{"compound": "RbTl2Tb3S6", "space_group": "C2/m", "method": "MACE-MPA-0+D3(BJ) (machine-learned potential)", "V/N [Å^3/atom]": 26.1}
{"compound": "Ir2CoPt", "space_group": "P4mm", "system": "(110) surface, 5.7 Å film", "method": "vdW-DF-C09", "remark": "doubtful", "magnetic moment per atom [Bohr magnetons per atom]": 0.33}
{"compound": "MgSc2MoO6", "space_group": "R3", "system": "Bi atom occupying a Mg lattice site (Bi(Mg)), 1-in-4 replacement", "method": "B3LYP", "remark": "doubtful", "calculated maximum gap around the Fermi energy [eV]": 2.062}
{"compound": "chalcopyrite AgInS2", "space_group": "I-42d", "system": "Zr substituting for Ag, 1 in 10", "method": "DSH", "calculated maximum gap around the Fermi energy [eV]": 1.152, "net magnetic moment of the simulation cell (spin only) [Bohr magnetons]": 1, "largest atomic spin magnetic moment [Bohr magnetons]": 0.654, "experiment": "undoped AgInS2 (tetragonal chalcopyrite, I-42d): band gap = 1.87 eV"}
{"compound": "NaGaGeS4", "space_group": "I-4", "system": "Fe atom occupying a Ge lattice site (Fe(Ge)), 1-in-4 replacement", "method": "PBEsol+SOC", "net magnetic moment of the simulation cell (spin only) [Bohr magnetons]": 3.997, "largest atomic spin magnetic moment [Bohr magnetons]": 2.872, "largest orbital moment magnitude on any atom [Bohr magnetons]": 0.027}
{"compound": "Pb4SnSeTe4", "space_group": "R-3m", "system": "(11-20) slab, 4.5 Å thick film", "method": "r2SCAN+rVV10", "E_surf [J m-2]": 0.33}
{"compound": "La3Cu8Zn", "space_group": "P3m1", "system": "neutral missing La atom (v(La)) (next to 12 Cu, 1 La and 3 Zn), periodic cell with 36 atoms", "method": "HISS", "mean density of states in a window of roughly ±0.4 eV centred on E_F [states/eV per atom]": 0.410}
{"compound": "rocksalt tin telluride", "method": "BEEF-vdW", "polycrystalline shear modulus in the Voigt-Reuss-Hill approximation [GPa]": 25.75, "Hill-averaged Young's modulus [GPa]": 62.61, "Voigt-Reuss-Hill Poisson ratio ν_VRH": 0.216, "experiment": "shear modulus = 20.8 GPa (isotropic average of measured elastic constants), Young's modulus = 51.2 GPa (ultrasonic pulse echo), Poisson's ratio = 0.267 (isotropic average of measured elastic constants)"}
{"compound": "Hf2Au3Cu", "system": "(110) film, about 7 Å thick, with Hg for the outermost Au", "method": "WC", "mean density of states in a window of roughly ±0.2 eV centred on E_F [states/eV per atom]": 0.879}
{"compound": "Ti3Rh2NiGaAl2", "space_group": "Amm2", "system": "neutral missing Rh atom (v(Rh)), 27 atoms per supercell, pure elements as reference", "method": "SG4", "remark": "doubtful: it includes the strain energy of another functional's geometry", "defect formation enthalpy ΔH_f [eV]": 3.34}
{"compound": "CaMn2NAs", "space_group": "Cmcm", "method": "PBEsol", "largest atomic spin magnetic moment [Bohr magnetons]": 1.746}
{"compound": "Ba2AgGa4Ge3", "space_group": "P-4m2", "system": "neutral antisite Ga on the Ge sublattice (Ga(Ge)) (5-fold site), periodic cell with 30 atoms", "method": "HSE06", "mean density of states in a window of roughly ±0.4 eV centred on E_F [states/eV per atom]": 0.286}
{"compound": "ordered BiAsSe2Te0.75S0.25", "space_group": "Pm", "method": "MACE-MPA-0+D3(BJ) (machine-learned potential)", "heat of formation [eV per atom]": -0.21}
{"compound": "Mg2CdS2Se", "space_group": "Cmc21", "system": "(010) slab, 3.6 Å thick film", "method": "HISS", "calculated direct band gap [eV]": 4.395}
{"compound": "La2AsBi", "space_group": "R-3m", "method": "r2SCAN", "lattice constant a [Å]": 4.529, "c-axis lattice parameter [Å]": 22.41}
{"compound": "BaRhO6I", "space_group": "P312", "system": "(11-20) slab, 7.9 Å thick film", "method": "r2SCAN", "E_surf [J m-2]": 1.06}
{"compound": "Ag7Cu2", "space_group": "R-3", "system": "(10-11) surface, 8.3 Å film", "method": "vdW-DF2", "remark": "doubtful: it includes the strain energy of another functional's geometry", "E_surf [J m-2]": 0.80}
{"compound": "Bi3Sb3Se4S2Te3", "space_group": "P1", "method": "PET-OMat-S+D3(BJ) (machine-learned potential)", "V/N [Å^3/atom]": 28.5}
{"compound": "2H-YCuO2", "method": "PBEsol", "lattice constant a [Å]": 3.515, "c-axis lattice parameter [Å]": 11.25, "experiment": "a = 3.522, c = 11.42 Å (powder)"}
{"compound": "Hf5Ti3Mo6", "space_group": "Pm", "method": "PBEsol", "mean density of states in a window of roughly ±0.4 eV centred on E_F [states/eV per atom]": 1.322, "mixing enthalpy with respect to R-3m Ti4Mo3 and R-3m Hf4Mo3 [meV atom⁻¹]": 11.00}
{"compound": "tungsten diarsenide", "space_group": "C2/m", "method": "optPBE-vdW", "mean density of states in a window of roughly ±0.4 eV centred on E_F [states/eV per atom]": 0.409}
{"compound": "Ti2CoNi2Si10", "space_group": "R-3m", "system": "neutral Si vacancy (next to 3 Ni, 6 Si and 1 Ti), 45-atom cell", "method": "r2SCAN", "mean density of states in a window of roughly ±0.4 eV centred on E_F [states/eV per atom]": 0.328}
{"compound": "Zr4CO", "space_group": "Pnc2", "system": "neutral missing Zr atom (v(Zr)) (next to 2 C and 1 O), periodic cell with 24 atoms", "method": "r2SCAN+SOC", "mean density of states in a window of roughly ±0.4 eV centred on E_F [states/eV per atom]": 0.667}
{"compound": "Pt6SnPb", "space_group": "P4/mmm", "method": "PBEsol", "mean density of states in a window of roughly ±0.4 eV centred on E_F [states/eV per atom]": 0.341, "mixing enthalpy with respect to Pm-3m Pt3Sn and Pm-3m Pt3Pb [meV atom⁻¹]": 1.112}